formula	symmetry	case	theory	remark	result	measured
Pb4SSe2Te	R3m	Sb substituting for Pb (next to 3 Se and 3 Te), 1 in 16	r2SCAN meta-GGA	-	a 4.393 Å; c 43.05 Å; average nearest-neighbor distance at the 6-coordinate dopant site 3.086 Å; relative change in mean atomic volume -0.016 %	-
Fe-Ir-Zn compound FeIr3Zn2	Cmmm	-	r2SCAN meta-GGA	-	a 4.244 Å; unit-cell edge length b 12.73 Å; c 5.990 Å	-
spinel MgV2O4	-	Re replacing Mg, 1 out of 4	r2SCAN meta-GGA	not the ground state	a 8.452 Å; average nearest-neighbor distance at the 4-coordinate dopant site 1.967 Å; relative change in mean atomic volume 1.938 %	-
AuCu2SbS4	Fmm2	-	r2SCAN meta-GGA	-	a 7.813 Å; unit-cell edge length b 7.817 Å; c 10.81 Å; calculated density 5.774 g/cm³; mean NN distance 2.337 Å; mean bond length at the Au site for 4-fold coordination 2.492 Å	-
barium hafnium nitride BaHf3N4	P6_3/mmc	Zr replacing Hf (site 2 of 2), 1 out of 18	r2SCAN meta-GGA	-	a 3.276 Å; c 23.22 Å; average nearest-neighbor distance at the 6-coordinate dopant site 2.288 Å; relative change in mean atomic volume 0.175 %	-
MnFe9Co2	P4/mmm	-	DFT (PBEsol)	-	a 3.946 Å; c 8.374 Å	-
Ta7Mo	P2/m	W substituting for Ta (site 2 of 4), 1 in 28	r2SCAN meta-GGA	-	a 2.851 Å; unit-cell edge length b 9.228 Å; c 5.448 Å; average nearest-neighbor distance at the 8-coordinate dopant site 2.800 Å; relative change in mean atomic volume -0.455 %	-
chromium nickel boride Cr2NiB2	Immm	Pt replacing Ni, 1 out of 7	r2SCAN meta-GGA	-	a 3.047 Å; unit-cell edge length b 4.395 Å; c 6.631 Å; average nearest-neighbor distance at the 4-coordinate dopant site 2.107 Å; relative change in mean atomic volume 2.443 %	-
Ag2In2GeSe6	Cc	-	r2SCAN meta-GGA	-	a 12.85 Å; unit-cell edge length b 7.610 Å; c 12.81 Å	a = 12.692, b = 7.492, c = 12.644 Å (on the paper's own axes)
Zr-Au-Al compound ZrAu3Al2	P6_3/mmc	Pd replacing Au (11-fold site), 1 out of 18	r2SCAN meta-GGA	-	a 4.411 Å; c 12.43 Å; average nearest-neighbor distance at the 11-coordinate dopant site 2.807 Å; relative change in mean atomic volume -0.419 %	-
nickel indium selenide Ni5InSe	P4/mmm	-	r2SCAN meta-GGA	-	a 3.724 Å; c 6.553 Å	-
magnesium tungsten molybdenum oxide Mg2WMoO6	R3	Sb replacing Mg (site 1 of 2), 1 out of 8	r2SCAN meta-GGA	-	a 5.180 Å; c 14.54 Å; average nearest-neighbor distance at the 6-coordinate dopant site 2.407 Å; relative change in mean atomic volume 3.316 %	-
Rh2PdAl3	P4/mmm	-	r2SCAN meta-GGA	-	a 2.937 Å; c 9.444 Å	-
Ti-Al compound TiAl3	I4/mmm	Zn replacing Ti (site 2 of 2), with 25% zinc	r2SCAN meta-GGA	-	a 3.908 Å; c 32.62 Å; average nearest-neighbor distance at the 12-coordinate dopant site 2.804 Å; relative change in mean atomic volume -0.004 %	-
Ti3Au5	P4/mmm	-	r2SCAN meta-GGA	-	a 3.428 Å; c 11.55 Å; calculated density 13.80 g/cm³; mean NN distance 2.804 Å; minimum atomic pair distance r_min 2.797 Å	-
NiBi	Cmcm	Al substituting for Ni, 1 in 12	r2SCAN meta-GGA	-	a 3.804 Å; unit-cell edge length b 9.943 Å; c 4.066 Å; average nearest-neighbor distance at the 9-coordinate dopant site 2.834 Å; relative change in mean atomic volume 2.942 %	-
bismuth iron aluminum oxide Bi2FeAlO6	R-3	-	r2SCAN meta-GGA	not the ground state	a 5.527 Å; c 13.17 Å	-
yttrium gold selenide Y6AuSe5	C2/m	-	DFT (PBEsol)	-	a 7.008 Å; unit-cell edge length b 12.14 Å; c 7.003 Å; calculated density 6.651 g/cm³; mean NN distance 2.852 Å; β angle of the conventional unit cell 109.5 °	-
CaNi2P2O8	R-3	Na replacing Ca, 1 out of 4	r2SCAN meta-GGA	-	a 4.732 Å; c 21.62 Å; average nearest-neighbor distance at the 12-coordinate dopant site 2.876 Å; relative change in mean atomic volume 1.430 %	-
zirconium sulfide ZrS2	P6_3mc	-	r2SCAN+D3(BJ)	-	a 3.676 Å; c 11.80 Å	-
Hf-Au-Ag compound HfAuAg	P4/mmm	-	r2SCAN meta-GGA	-	a 3.539 Å; c 8.785 Å; calculated density 14.59 g/cm³; mean NN distance 2.887 Å; minimum atomic pair distance r_min 2.878 Å	-
Ra2PbTeO6	Fm-3m	In replacing Pb, 1 out of 4	r2SCAN meta-GGA	-	a 8.692 Å; average nearest-neighbor distance at the 6-coordinate dopant site 2.297 Å; relative change in mean atomic volume -2.097 %	-
Fe-Co-Ni-Pd compound FeCo4Ni2Pd	Pm	-	r2SCAN meta-GGA	-	a 4.322 Å; unit-cell edge length b 2.562 Å; c 8.433 Å; calculated density 9.335 g/cm³; mean NN distance 2.454 Å; mean bond length at the Pd site for 12-fold coordination 2.567 Å	-
Au2GeSb	Pmmn	-	r2SCAN meta-GGA	-	a 4.206 Å; unit-cell edge length b 5.560 Å; c 7.418 Å; calculated density 11.26 g/cm³; mean NN distance 2.742 Å; minimum atomic pair distance r_min 2.696 Å	-